Crystal; Space group; Functional; Volume [Å³/atom]; experiment
Cu2O3 (copper(III) oxide); No. 43; DFT-r2SCAN; 9.8; -
CdI6Tl4; No. 128; r²SCAN+rVV10; 36.5; volume 37.16 Å³/atom (293 K, diffraction)